monoclinic HfNiRu2Si4 (space group Pm, no. 6), +1% [001] uniaxial strain, lateral dimensions fixed by r2SCAN meta-GGA -> density of states within about 0.2 eV of the Fermi level 0.296 states/eV per atom, energy relative to the unstrained cell 1.342 meV/atom, uniaxial stress, positive in tension 3.112 GPa
monoclinic ordered Hf0.25Ti0.75O2 (space group C2/m, no. 12), +3% equibiaxial strain in (100) by DFT (PBEsol) -> lattice constant a 8.928 Å, lattice constant b 6.209 Å, lattice constant c 4.793 Å, density 5.626 g/cm³, mean distance to the nearest neighbour 1.984 Å, shortest distance from Ti to its first shell of neighbours 1.963 Å
monoclinic O2Si (space group Cc, no. 9), -4.5% uniaxial strain parallel to [100] by DFT (PBEsol) -> volume 15.1 Å³ per atom [experimental value: unstrained O2Si (Cc): volume = 14.65 Å³/atom (diffraction)]
PbGe7 (space group P3m1) by DFT-LDA -> density of states within about 0.2 eV of the Fermi level 0.114 states/eV per atom
cubic CdGa2S4 (space group Fd-3m, no. 227), -1.2% uniaxial strain parallel to [001] by r2SCAN meta-GGA (remark: doubtful) -> hole mass (harmonic mean over directions) 0.699 m_e [experimental value: unstrained CdGa2S4 (I-4): hole mass = 0.59 m_e (single crystal, 10 K, analysis of measured exciton spectra)]
trigonal GeO8Si2Zr (space group P3m1, no. 156), lattice fixed to that of TiGeSi2O8 by r2SCAN+rVV10 -> mean electron effective mass 0.69 electron masses
orthorhombic HfLaNO2 (space group Pmma, no. 51) by revTPSS -> mean electron effective mass 0.49 electron masses
Ni3SO6 (space group R3), +1.5% biaxial strain in the (0001) plane, other dimensions held by HSE06 hybrid DFT (remark: not the ground state) -> net magnetic moment 0.60 μB per atom
gamma-InSe (space group R3m) by r2SCAN+D3(BJ) -> calculated smallest direct gap 0.822 eV [experimental value: smallest direct gap = 1.35 eV (rhombohedral)]
D019 Al3Y, -1.2% equibiaxial strain in (0001) by DFT (PBEsol) -> lattice constant a 6.156 Å, lattice constant c 4.592 Å, density 3.743 g/cm³, mean distance to the nearest neighbour 2.818 Å, shortest distance from Al to its first shell of neighbours 2.750 Å, longest distance from Al to its first shell of neighbours 3.406 Å [experimental value: unstrained Al3Y (Ni3Sn type, P63/mmc): a = 6.276, c = 4.582 Å (single crystal, X-ray diffraction); unstrained Al3Y (phase not stated): density = 3.613 g/cm³ (X-ray density)]
orthorhombic LiNbO3 (space group Amm2, no. 38) by DFT (PBE) -> calculated smallest direct gap 3.263 eV [experimental value: LiNbO3 (R3c): smallest direct gap = 4.0 eV (single crystal, 298 K, direct transition)]
monoclinic AlBrCuI3 (space group Cm, no. 8), at a pressure of 1 GPa by DFT-LDA -> volume 27.3 Å³ per atom
orthorhombic AsGa6P5 (space group C222, no. 21) by GFN1-xTB (tight binding) (remark: without LO-TO splitting) -> highest zone-center phonon frequency 333 cm⁻¹
B2 AlPt (space group Pm-3m) by DFT-LDA -> density of states within about 0.2 eV of the Fermi level 0.318 states/eV per atom, mean Fermi velocity 10.42 10⁵ m/s
tetragonal Pb3STe2 (space group I4/mmm, no. 139), +2.4% uniaxial strain parallel to [001] by PET-MAD-S 1.6 (machine-learned potential) -> volume 33.0 Å³ per atom
hexagonal Pt2Sn (space group P63/mmc, no. 194), at a pressure of 20 GPa by DFT-LDA -> density of states within about 0.2 eV of the Fermi level 0.381 states/eV per atom
tetragonal Hf2Ni2Sn (space group P4/mbm, no. 127), +0.75% uniaxial strain parallel to [100] by DFT (PBE) -> volume 17.0 Å³ per atom
fluorite-type Cl2Sr (space group Fm-3m, no. 225), sheared by +2.25% between the [110] and [001] axes by PBE+D3(BJ) -> mean electronic relative permittivity 2.877, long-wavelength refractive index (mean over directions) 1.696 [experimental value: unstrained Cl2Sr (Fm-3m): refractive index = 1.65 (at 589 nm); unstrained Cl2Sr (fluorite, Fm-3m): electronic permittivity = 2.7 (80 K)]
trigonal ordered Mg0.375Cd0.625 (space group P3m1, no. 156) by DFT (PBEsol) -> volume 21.1 Å³ per atom
tetragonal InTeTh (space group P4/nmm, no. 129) by PET-OMat-S (machine-learned potential) (remark: without LO-TO splitting) -> highest zone-center phonon frequency 143 cm⁻¹
Pt (space group Im-3m) by DFT (PBE) (remark: doubtful) -> energy relative to the fcc structure 87.23 meV/atom
hexagonal FeTe by DFT (PBEsol) (remark: doubtful) -> density of states within about 0.2 eV of the Fermi level 1.438 states/eV per atom, mean Fermi velocity 2.305 10⁵ m/s
tetragonal GaN3Sc2 (space group I4/mmm, no. 139), -1.2% uniaxial strain parallel to [001] by DFT (PBEsol) -> energy relative to the unstrained cell 1.506 meV/atom, uniaxial stress, positive in tension -3.667 GPa
tetragonal O6SnSr2Ti (space group P4mm, no. 99), +0.75% equibiaxial strain in (001) by DFT-LDA -> calculated smallest direct gap 3.237 eV